{"compound": "AlB2N3", "space_group": "Cm", "system": "at a pressure of 2 GPa", "method": "DFT (LDA)", "volume [Å³ per atom]": 8.6}
{"compound": "Ge4NiPd3", "space_group": "Pm", "system": "at a pressure of 2.5 GPa", "method": "RPBE", "volume [Å³ per atom]": 16.0}
{"compound": "zinc blende SiSn", "method": "PET-OMAD-S (machine-learned potential)", "volume [Å³ per atom]": 26.9}
{"compound": "theta-Al2O3", "system": "+4.5% [010] uniaxial strain", "method": "PET-OMAD-S+D3(BJ) (machine-learned potential)", "volume [Å³ per atom]": 9.5, "experiment": "unstrained Al2O3 (C2/m): volume = 9.37 Å³/atom (diffraction)"}
{"compound": "Al3N8Sc5", "space_group": "P-6m2", "system": "P-6m2 ordering, 25% unlike pairs", "method": "DFT-PBEsol", "volume [Å³ per atom]": 12.0}
{"compound": "CHf3N4Zr2", "space_group": "Immm", "system": "(001) in-plane biaxial strain of +1.2%", "method": "DFT-PBEsol", "volume [Å³ per atom]": 11.9}
{"compound": "AlInO3", "space_group": "Pm-3m", "method": "DFT-PBEsol", "volume [Å³ per atom]": 10.0}
{"compound": "rock salt AgCl", "space_group": "Fm-3m", "system": "starting from the P21/m structure", "method": "SevenNet-l3i5 (machine-learned potential)", "volume [Å³ per atom]": 22.2, "experiment": "volume = 21.33 Å³/atom (diffraction)"}
{"compound": "MnO6Se2", "space_group": "P21/c", "method": "DFT-PBEsol", "volume [Å³ per atom]": 13.6}
{"compound": "AsBiO4Y4", "space_group": "C2/m", "system": "-1.5% [010] uniaxial strain", "method": "DFT-PBEsol", "volume [Å³ per atom]": 18.6}
{"compound": "IrCoSi4", "space_group": "R-3m", "system": "at 2 GPa", "method": "DFT (r2SCAN)", "volume [Å³ per atom]": 13.7}
{"compound": "Cd2S2SeZn", "space_group": "I-4m2", "system": "(001) in-plane biaxial strain of -1%", "method": "DFT-PBEsol", "volume [Å³ per atom]": 23.7}
{"compound": "O7TaY3", "space_group": "C2221", "method": "DFT-PBEsol", "volume [Å³ per atom]": 13.1, "experiment": "volume = 13.17 Å³/atom (diffraction)"}
{"compound": "N5Sc3Y2", "space_group": "C2/m", "system": "(001) in-plane biaxial strain of +1.5%", "method": "MACE-MPA-0+D3(BJ) (machine-learned potential)", "volume [Å³ per atom]": 12.9}
{"compound": "B2CGePb", "space_group": "Ima2", "system": "at a pressure of 3 GPa", "method": "MACE-MPA-0 (machine-learned potential)", "volume [Å³ per atom]": 15.0}
{"compound": "Mg7O8Zn", "space_group": "Cmmm", "method": "PET-OMAD-S+D3(BJ) (machine-learned potential)", "volume [Å³ per atom]": 9.2}